DFT results

When Zn5C2Te in P-62m, no. 189 (-3% biaxial strain in the (0001) plane) is calculated with MACE-MPA-0+D3(BJ) (machine-learned potential), the mean atomic volume is 15.9 Å³/atom. When MgSnO2 in P4mm, no. 99 is calculated with MACE-MPA-0+D3(BJ) (machine-learned potential), the mean atomic volume is 17.1 Å³/atom. We ran GFN1-xTB (tight binding) on Ga2AlAs3 in P3m1, no. 156 (+2.4% biaxial strain in the (0001) plane) and found that its mean atomic volume is 24.0 Å³/atom. When Sn2MgSe3 in P4/nmm is calculated with rev-vdW-DF2, the mean atomic volume is 28.0 Å³/atom. When CdHgTe2 in P3m1, no. 156 (-2% biaxial strain in the (0001) plane) is calculated with DFT-PBEsol, the mean atomic volume is 33.4 Å³/atom. When TaV2MoCN3 in P3m1, no. 156 (+1.2% biaxial strain in the (0001) plane) is calculated with DFT-r2SCAN, the mean atomic volume is 9.8 Å³/atom. We ran DFT-r2SCAN on Mn2CoPt in P4/mmm, no. 123 and found that its mean atomic volume is 13.3 Å³/atom. We ran Stillinger-Weber (force field) on Zn4S3Se in P3m1, no. 156 (-2% biaxial strain in the (0001) plane) and found that its mean atomic volume is 20.2 Å³/atom. We ran DFT-PBEsol on La2AgCuGe4 in P-4m2 and found that its mean atomic volume is 22.2 Å³/atom. When wurtzite gallium nitride is calculated with WC, the mean atomic volume is 11.5 Å³/atom. Measurements on it find a volume of 11.52 Å³/atom (diffraction). When SiO2 (silica) in P6222, no. 180 is calculated with DFT (LDA), the mean atomic volume is 13.5 Å³/atom. In the lab, SiO2 (P6222) shows a volume of 13.23 Å³/atom (diffraction). We ran DFT (LDA) on BiYO2Te in I4mm, no. 107 and found that its mean atomic volume is 18.6 Å³/atom. When Mg3SbBi in P3m1 is calculated with PBE+D3(BJ), the mean atomic volume is 26.2 Å³/atom. We ran PBE+D3 on In7P5As2 in Imm2, no. 44 (Imm2 order with 48% unlike pairs) and found that its mean atomic volume is 27.2 Å³/atom. We ran DFT-PBE on AuGaTe2 in P4/mmm (P4/mmm order with 50% unlike pairs) and found that its mean atomic volume is 24.9 Å³/atom. When Li3TaSe2Te2 in Cmm2 is calculated with DFT-PBEsol, the mean atomic volume is 32.1 Å³/atom. We ran SevenNet-l3i5 (machine-learned potential) on cubic hafnium oxide in Fm-3m, no. 225 (at 6 GPa) and found that its mean atomic volume is 10.7 Å³/atom. In experiments on HfO2 (Fm-3m) at ambient pressure, the volume is 11.15 Å³/atom (diffraction). We ran DFT-r2SCAN on ZnCdGeSiO6 in R3 (+1% uniaxial strain along [0001]) and found that its mean atomic volume is 10.3 Å³/atom. We ran DFT-PBEsol on ZrMo3N4 in P-6m2, no. 187 (P3m1 order with 6% unlike pairs) and found that its mean atomic volume is 10.3 Å³/atom. When K3MnNiO4 in Cmcm is calculated with PBE+U, the mean atomic volume is 17.5 Å³/atom. When Ba2SnTiO6 in Amm2, no. 38 (+1% biaxial strain in the (001) plane) is calculated with DFT-PBEsol, the mean atomic volume is 13.7 Å³/atom. We ran GFN1-xTB (tight binding) on Ti3NbN4 in I4/mmm, no. 139 (-0.5% biaxial strain in the (110) plane) and found that its mean atomic volume is 8.5 Å³/atom. We ran DFT-r2SCAN on MgLi2 in Fd-3m (+2% biaxial strain in the (001) plane) and found that its mean atomic volume is 20.5 Å³/atom. We ran DFT-PBE on Sn2GeSi in P3m1, no. 156 (at 3 GPa) and found that its mean atomic volume is 27.3 Å³/atom. When Sr2Pb2ZrSnTi2O12 in I4mm (-2% biaxial strain in the (110) plane) is calculated with DFT-PBEsol, the mean atomic volume is 12.7 Å³/atom. We ran DFT-r2SCAN on NaYbS2 in R-3m, no. 166 (-1% uniaxial strain along [0001]) and found that its mean atomic volume is 21.5 Å³/atom. Experiment gives unstrained NaYbS2 (R-3m) a volume of 22.07 Å³/atom (diffraction). When α-quartz germanium dioxide is calculated with DFT-PBE, the mean atomic volume is 14.2 Å³/atom. In the lab, it shows a volume of 13.54 Å³/atom (298 K, diffraction). We ran DFT-PBE on ZrNbCN in P4mm, no. 99 (-3% biaxial strain in the (001) plane) and found that its mean atomic volume is 11.2 Å³/atom. We ran LDA+U on zinc blende ZnO (-1% biaxial strain in the (111) plane) and found that its mean atomic volume is 10.6 Å³/atom. Experiment gives unstrained ZnO (P63mc) a volume of 11.80 Å³/atom (diffraction). We ran PBE+D4 on GaAl in R-3m (remark: doubtful: the k-mesh, or the interpolation on it, may be too coarse) and found that its mean atomic volume is 16.5 Å³/atom. We ran CHGNet 0.3.0 (machine-learned potential) on B1 yttrium antimonide and found that its mean atomic volume is 30.0 Å³/atom. Experiment gives it a volume of 29.28 Å³/atom (diffraction). When CaPt2Cd in Fm-3m, no. 225 is calculated with DFT-r2SCAN, the mean atomic volume is 18.9 Å³/atom.